At the DFT (PBE) level, MoSTe₃W (space group P3m1) (-2% biaxial strain in the (0001) plane) shows a calculated smallest direct gap of 0.559 eV.

At the HSE06@PBE level, Ge₇Si (space group C2/m) (+1% biaxial strain in the (001) plane, other dimensions held) shows a calculated smallest direct gap of 0.704 eV.

At the GW (G0W0@PBE) level, rutile TiO2 (space group P42/mnm) (+2% uniaxial strain along [001], other dimensions held) shows a calculated smallest direct gap of 3.077 eV. As measured, unstrained TiO2 (rutile, P42/mnm) has a smallest direct gap of 3.2 eV.

At the DFT (PBE) level, YScO3 (space group P63/mmc) (+1.2% biaxial strain in the (10-10) plane) shows a calculated smallest direct gap of 3.232 eV.

At the GW (G0W0@PBE) level, rutile HfO₂ shows a calculated smallest direct gap of 5.542 eV. Experiment gives HfO2 (phase not stated) a smallest direct gap of 5.9 eV.

According to r2SCAN+D4, Cu₂GaInO₄ (space group P2/m) has a calculated smallest direct gap of 0.979 eV.

At the LAK level, AlGaO₃ (space group Cm) (-2.4% biaxial strain in the (100) plane) shows a calculated smallest direct gap of 4.545 eV. In the lab, AlGaO3 (alloy, R-3c) shows a band gap of 6.45 eV (film, XPS energy-loss onset).

At the HSE06@PBE level, hexagonal YAlO3 (space group P63/mmc) (-2.4% uniaxial strain along [1-100], other dimensions held) shows a calculated smallest direct gap of 5.921 eV.

According to DFT-LDA, Be₄Br₃I₅ (space group P1) has a calculated smallest direct gap of 4.604 eV.

According to PW91, K₆NbSe₁₆Ta (space group C2) (+2% biaxial strain in the (001) plane) has a calculated smallest direct gap of 0.721 eV.

According to DFT (PBE), LaO₇ScSi₂ (space group C2) (at 8 GPa) has a calculated smallest direct gap of 5.158 eV.

According to HSE06 hybrid DFT, Pb₄S₂SeTe (space group P2/m) has a calculated smallest direct gap of 0.614 eV.